Simulation summary

HSE06 hybrid DFT run on Al2O3 (P6_3/mmc) finished: calculated band gap = 6.19 eV [experimental value: Al2O3 (R-3c): band gap = 9.0 eV]